When Al3Ti2Zr3 (C2) is calculated with PBEsol, the density of states within about 0.4 eV of the Fermi energy is 1.018 states/eV per atom and the energy of mixing ΔE_mix (reference states: Ti5Al3 and Zr5Al3, both in space group Fmmm) is 1.225 meV/atom.
We ran LDA on triclinic WCuO4 (P-1) (remark: not the ground state) and found that its density of states within about 0.4 eV of the Fermi energy is 0.392 states/eV per atom and its largest local magnetic moment (spin contribution) is 0.001 Bohr magnetons. Measurements on it find an ordered moment of 0.67 μB (for Cu).
When MgRuAs (Pnma) is calculated with optB86b-vdW, the density of states within about 0.4 eV of the Fermi energy is 0.450 states/eV per atom.
When Re substituting for Ti in B11 TiAu (P4/nmm) (1 in 16) is calculated with SOGGA, the density of states within about 0.4 eV of the Fermi energy is 0.614 states/eV per atom.
We ran HISS on ordered Al0.5In0.5B2NSb2 (Cm) (remark: doubtful: the average over energy may be far from the value at the Fermi level itself, and can even change the other way) and found that its density of states within about 0.4 eV of the Fermi energy is 0.041 states/eV per atom.
When a neutral Rh-on-Co antisite in SrRhCoSi2 (I-4m2) (25-atom cell) is calculated with HSE12s, the density of states within about 0.4 eV of the Fermi energy is 0.238 states/eV per atom.
When In_Si (site 1 of 3) in Pt3FeY2Si4 (C222) (1 of 12 replaced) is calculated with HSE12s (remark: doubtful: the average over energy may be far from the value at the Fermi level itself, and can even change the other way), the density of states within about 0.4 eV of the Fermi energy is 0.301 states/eV per atom.
We ran LDA on Cu_Cr in C11b AlCr2 (I4/mmm) (1 of 18 replaced) and found that its density of states within about 0.4 eV of the Fermi energy is 0.746 states/eV per atom.
When Fe substituting for Ta in TaPtS2Se2 (P3m1) (1 in 4) is calculated with LDA, the density of states within about 0.4 eV of the Fermi energy is 0.264 states/eV per atom.
We ran PBEsol on neutral V_In (next to 4 In and 8 Sc) in In3Sc2 (P4/m) (30 atoms per supercell) and found that its density of states within about 0.4 eV of the Fermi energy is 0.765 states/eV per atom.
We ran WC on Ru substituting for In (11-fold site) in Ni2In3 (P-3m1) (1 in 18) and found that its density of states within about 0.4 eV of the Fermi energy is 0.504 states/eV per atom.
When neutral V_Co in AuCoSr2N (P4/mmm) (30 atoms per supercell) is calculated with r2SCAN+rVV10 (remark: doubtful: the cells may be in different spin or electronic states, so their differences needn't come from the stated change), the density of states within about 0.4 eV of the Fermi energy is 0.375 states/eV per atom.
We ran HSE06 on InIr4Ca2Ge3 (P-4m2) and found that its density of states within about 0.4 eV of the Fermi energy is 0.327 states/eV per atom, its shear modulus (VRH average) is 42.71 GPa, its Young's modulus E in the Hill approximation is 116.5 GPa, its second-order elastic constant C11 is 189.8 GPa, its second-order elastic constant C12 is 107.6 GPa and its second-order elastic constant C13 is 123.1 GPa.
We ran LDA on AuNbTa (Ima2) and found that its density of states within about 0.4 eV of the Fermi energy is 0.928 states/eV per atom.
We ran r2SCAN+rVV10 on Co substituting for Fe (8-fold site) in Fe3Ni (P2/m) (16.7% Co) and found that its density of states within about 0.4 eV of the Fermi energy is 0.640 states/eV per atom, its spin polarisation near the Fermi level is -59.55 %, its net magnetic moment of the simulation cell (spin only) is 17.5 Bohr magnetons and its largest local magnetic moment (spin contribution) is 2.937 Bohr magnetons.
When Zn2MoTi2Zr (Cmmm) is calculated with HSE06, the density of states within about 0.4 eV of the Fermi energy is 0.648 states/eV per atom, the shear modulus (VRH average) is 50.82 GPa, the Young's modulus E in the Hill approximation is 134.0 GPa, the frequency of the highest optical mode at Γ in the computed cell is 255.9 1/cm, the energy of mixing ΔE_mix (reference states: Ti3MoZn2 and Zr3MoZn2, both in space group Cmmm) is 48.70 meV/atom and the isotropic Poisson ratio (VRH) is 0.318.
We ran vdW-DF3-opt2 on Zr_V in WVNb2 (P4/mmm) (1 of 8 replaced) (remark: not the ground state; doubtful) and found that its density of states within about 0.4 eV of the Fermi energy is 1.222 states/eV per atom.
When a neutral Zn vacancy in SrIrNiZn (R3m) (32-atom cell) is calculated with PBEsol, the density of states within about 0.4 eV of the Fermi energy is 0.724 states/eV per atom.
When Gd_Mo (site 1 of 2) in MoN (P63/mmc) (1 of 16 replaced) is calculated with PBEsol, the density of states within about 0.4 eV of the Fermi energy is 0.403 states/eV per atom, the spin polarisation near the Fermi level is -0.90 %, the net magnetic moment of the simulation cell (spin only) is 6.425 Bohr magnetons and the largest local magnetic moment (spin contribution) is 6.616 Bohr magnetons.
When neutral V_Mg (14-fold site) in SnAg5Mg6 (C2/m) (24 atoms per supercell) is calculated with HSE06, the density of states within about 0.4 eV of the Fermi energy is 0.265 states/eV per atom.
When Hg_Au (next to 2 Au and 4 Pt) in Au5Pt5Ba2 (Pmmm) (20% Hg-doped) is calculated with AM05, the density of states within about 0.4 eV of the Fermi energy is 0.438 states/eV per atom.
We ran PBEsol on neutral V_Y (next to 5 Se and 1 Zn) in ZnY4Se3 (I4/mmm) (32 atoms per supercell) and found that its density of states within about 0.4 eV of the Fermi energy is 0.544 states/eV per atom.
When VCr3Pt12 (Im-3m) is calculated with PBEsol, the density of states within about 0.4 eV of the Fermi energy is 1.008 states/eV per atom, the spin polarisation near the Fermi level is 54.28 %, the largest local magnetic moment (spin contribution) is 2.787 Bohr magnetons, the magnetocrystalline anisotropy per atom (positive favours an easy axis over an easy plane) is 0.000 meV/atom, the volumetric magnetocrystalline anisotropy K_mc (positive for easy axis, negative for easy plane) is 0.000 MJ/m³ and the orbital contribution to the magnetic moment of the most magnetic element is 0.126 Bohr magnetons.
We ran MS-PBEl on a neutral Ir-on-Cu antisite in IrNiCu2Al4 (Cmm2) (32-atom cell) and found that its density of states within about 0.4 eV of the Fermi energy is 0.216 states/eV per atom.
We ran PBEsol on Zn2AuPt3 (P4/mmm) and found that its density of states within about 0.4 eV of the Fermi energy is 0.347 states/eV per atom.
We ran PBEsol on P_S in ordered Hf2Se0.5S0.5 (P-6m2) (1 of 4 replaced) and found that its density of states within about 0.4 eV of the Fermi energy is 0.377 states/eV per atom.
When La_Ba (site 2 of 2) in 9R-RuBaO3 (R-3m) (1 of 6 replaced) is calculated with r2SCAN, the density of states within about 0.4 eV of the Fermi energy is 0.572 states/eV per atom.
We ran r2SCAN on neutral V_Zr in InZr2ScN (P4/mmm) (30 atoms per supercell) and found that its density of states within about 0.4 eV of the Fermi energy is 0.539 states/eV per atom.
When In_Au in Ag3AuSc2 (P4mm) (1 of 4 replaced) is calculated with PBEsol, the density of states within about 0.4 eV of the Fermi energy is 0.341 states/eV per atom.
We ran SCAN+rVV10 on In_Sn (site 2 of 3) in Sn5Te7 (P-3m1) (1 of 15 replaced) and found that its density of states within about 0.4 eV of the Fermi energy is 0.464 states/eV per atom.
We ran PBEsol on a neutral Sc vacancy (site 1 of 3) in Sc5As4Se (Immm) (30-atom cell) and found that its density of states within about 0.4 eV of the Fermi energy is 0.194 states/eV per atom.
When tantalum-site vanadium in Cu4PdTa (F-43m) (1 of 4 replaced) is calculated with OFR2 (remark: doubtful: the average over energy may be far from the value at the Fermi level itself, and can even change the other way), the density of states within about 0.4 eV of the Fermi energy is 0.532 states/eV per atom.